Benchmark for Ho2SbO2 (I4/mmm)

### Lattice constant a
| source | value | notes |
|---|---|---|
| PBEsol | 3.79 Å | calculated |
| expt. | 3.828 Å | single crystal, 293 K, single-crystal X-ray diffraction |

### Lattice constant c
| source | value | notes |
|---|---|---|
| PBEsol | 13.25 Å | calculated |
| expt. | 13.039 Å | single crystal, 293 K, single-crystal X-ray diffraction |